Simulation summary

[r²SCAN] ReMnGe3 (P-4c2): V/N = 15.6 Å³/atom
[r2SCAN+rVV10] NiCrO3 (R-3): volumetric mass density = 5.66 g/cm³, energy relative to competing phases = 23 meV atom⁻¹, E_coh per atom = 5.25 eV per atom
[r²SCAN] Mn2OCl2 (P-3m1): volumetric mass density = 3.72 g/cm³, energy relative to competing phases = 111 meV atom⁻¹, E_coh per atom = 4.00 eV per atom
[r²SCAN] AgRhF6 (P-1): maximum atomic magnetic moment μ_max = 0.69 μB, magnetization = 0.22 T, energy advantage of parallel spin alignment over the best alternative arrangement = 8 meV per magnetic atom
[r2SCANh] Hf3TiO8 (P1): net magnetization = 0.00 μB/atom
[r2SCAN+rVV10] Fe3GeO6 (R3) (remark: the magnetic order is undecided): maximum atomic magnetic moment μ_max = 3.75 μB, magnetization = 0.00 T, energy advantage of parallel spin alignment over the best alternative arrangement = -117 meV per magnetic atom
[r²SCAN] ScNbO4 (P4/nbm): E_form = -3.32 eV per atom
[r2SCAN+rVV10] Al4Sb3As (I-42m): volumetric mass density = 4.15 g/cm³, energy relative to competing phases = 16 meV atom⁻¹, E_coh per atom = 3.62 eV per atom
[r²SCAN] Ta3O7F (Cmm2): E_form = -3.15 eV per atom
[r²SCAN] Ta10Ni3Ge3 (Fmm2): volumetric mass density = 14.43 g/cm³, energy relative to competing phases = 26 meV atom⁻¹, E_coh per atom = 6.90 eV per atom, electronic DOS g(E_F) = 0.56 per eV per atom
[r2SCAN+U] W2MoO6 (P42/mnm): E_form = -2.06 eV per atom
[TASK] Y3GaO6 (Cmc21): computed band-gap energy = 5.64 eV; vs experimental value: band gap = 5.49 eV (powder, UV-visible absorption)
[r²SCAN] LiCd13Ti6Cl38 (R-3) (remark: the magnetic order is undecided): net magnetization = 0.22 μB/atom
[r²SCAN] LaCrS3 (Pnma): maximum atomic magnetic moment μ_max = 2.73 μB, magnetization = 0.00 T, energy advantage of parallel spin alignment over the best alternative arrangement = -6 meV per magnetic atom
[r2SCAN+U fit to orders] orthorhombic samarium manganite: magnon bandwidth from energy mapping = 57 meV, θ_CW (fit to energies of magnetic configurations) = 210 K; vs experimental value: Curie-Weiss temperature = -15 K (approximate, linear region near 70 K only)
[HSE06] Y2Te3 (Pnma): computed minimum direct band gap = 0.88 eV
[r²SCAN] BaHfWO6 (P312): E_form = -3.10 eV per atom
[HSE06] Cs4Sr(O2)3 (P-6m2): computed minimum direct band gap = 2.04 eV
[r²SCAN] KAgC2O5 (P1): volumetric mass density = 3.42 g/cm³, energy relative to competing phases = 61 meV atom⁻¹, E_coh per atom = 5.03 eV per atom
[HSE06] zinc silicate phase III: E_form = -2.17 eV per atom; vs experimental value: Zn2SiO4 (R-3): formation enthalpy = -2.4233 eV/atom (298 K)
[r2SCAN+U] NiTeO3·H2O (Pmn21): computed band-gap energy = 3.48 eV
[r2SCAN+D4] α-arsenic telluride: computed band-gap energy = 0.54 eV; vs experimental value: band gap = 1.0 eV (298 K)
[r²SCAN] Eu4Cr2N5H3 (Pmmm): V/N = 12.0 Å³/atom
[r2SCAN+rVV10] metavanadic acid (P212121): computed minimum direct band gap = 3.13 eV
[r²SCAN] ScZrAl2 (P4/mmm): V/N = 19.2 Å³/atom
[r²SCAN] KBeB2N3 (R-3c): volumetric mass density = 1.97 g/cm³, E_coh per atom = 5.68 eV per atom
[r²SCAN] MgMnVTe3 (Pmmn): V/N = 24.7 Å³/atom
[r2SCAN+rVV10] MgAuBr (P-3m1): net magnetization = 0.00 μB/atom
[r2SCAN+rVV10] Pd2BeI (P4/nmm): net magnetization = 0.00 μB/atom
[r²SCAN] Ti4Ta3V (Im-3m), treated as non-magnetic: V/N = 16.9 Å³/atom
[r2SCAN+rVV10] Na3La2Sb3 (R-3m): V/N = 29.6 Å³/atom
[r2SCAN+U] NaCoO2 (Pna21): volumetric mass density = 3.76 g/cm³, energy relative to competing phases = 128 meV atom⁻¹